w-boron nitride, (11-20)-plane biaxial strain: +0.8% | vdW-DF-cx | volume 6.0 Å³/atom [observed: unstrained BN (F-43m): volume 5.91 Å³/atom (diffraction)]